Simulation summary

A (100) slab of Pb₃SeTe₂ (Pmmn) (t_film = 6.7 Å) was studied in DFT (r2SCAN), where its mean nearest-neighbour distance equals 3.074 angstrom, its separation of the film's two opposite outermost atomic planes equals 4.620 angstrom and its minimum interatomic distance equals 2.941 angstrom.

Within rVV10, ordered Sr₀.₅Ca₀.₅I₂ (P2/m) is found to have an average volume per atom of 42.4 A^3/atom.

The neutral H interstitial in RbBe₂F₅ (C2) (32-atom supercell) was studied in DFT (r2SCAN), where its total magnetic moment per cell equals 1 μ_B and its largest atomic spin magnetic moment equals 0.790 μ_B.

Within DFT (r2SCAN), La₂CoRh₃Pt₆ (C2/m) (remark: not the ground state) is found to have a mass density of 13.98 g/cm³, a mean nearest-neighbour distance of 2.703 angstrom, an a of 10.73 angstrom, a lattice constant b of 8.694 angstrom, a c of 5.250 angstrom and a lattice angle β of the conventional cell of 118.3 deg.

Within DFT (LDA), the (010) surface of CaZnAs (C2/m) (8.4 Å film) is found to have an E_vac − E_VBM of 3.53 eV.

A (010) slab of SrMgSn (Pnma) (t_film = 7.3 Å) was studied in mBEEF (remark: doubtful: the gap is so narrow that the bands may be crossed or inverted), where its computed minimum direct energy gap equals 0.335 eV.

Within DFT (r2SCAN), a (112̄0) slab of CaZnGe (P6₃/mmc) (t_film = 4.2 Å) is found to have a CBM depth below vacuum of 3.17 eV.

Within hybrid DFT (HSE06), the (110) surface of Ru2Pt2NiAl5 (P4/mmm) (4.3 Å film) (remark: doubtful) is found to have a N(E) within ~0.2 eV of EF of 0.430 states/eV per atom.

Within DFT (PBEsol), a (100) film of Pb4CdTe5 (about 8 Å thick ({322} on the underlying cubic axes), with Se for the outermost Te) is found to have a mean nearest-neighbour distance of 2.869 angstrom, a geometric thickness (center to center of the outermost atoms) of 6.442 angstrom and a minimum distance d_min from a substitution site to any atom in the rest of the slab of 2.666 angstrom.

Within r2SCAN+D3(BJ)-ATM, a N-on-S substitution in Rb₂TaSCl₅ (I4mm) (substituted fraction x = 1/4) is found to have a substitution energy E_sub of 3.10 eV.

Within optPBE-vdW, ZrNi₂Si₂ (I4/mmm) is found to have a N(E) within ~0.4 eV of EF of 0.607 states/eV per atom.

A 2D slab of NiCl₂ (P6₃mc) (3-layer) was studied in MS2 (remark: doubtful), where its conduction-band effective mass equals 1.36 m_0.

Within hybrid DFT (HSE06), Mg substituting for Sn in Ti2Sn (P63/mmc) (1 in 12) (remark: doubtful: it includes the strain energy of another functional's geometry) is found to have a substitution energy E_sub of 1.75 eV.

Nb4AlB (P4/mcc) was studied in DFT (PBEsol) (remark: without LO-TO splitting), where its top zone-centre optical mode equals 561 cm^-1.

A Rh-on-vanadium substitution in L12 VPd₃ (substituted fraction x = 1/8) was studied in DFT (r2SCAN), where its N(E) within ~0.4 eV of EF equals 0.969 states/eV per atom, its spin polarisation near the Fermi level equals 35.34 % and its largest atomic spin magnetic moment equals 1.899 μ_B.

In experiments on FeAl (Pm-3m), the ordered moment is 0 μB (for Fe). CsCl-type FeAl was studied in DFT (LDA), where its N(E) within ~0.4 eV of EF equals 1.200 states/eV per atom, its spin polarisation near the Fermi level equals -51.33 % and its largest atomic spin magnetic moment equals 0.667 μ_B.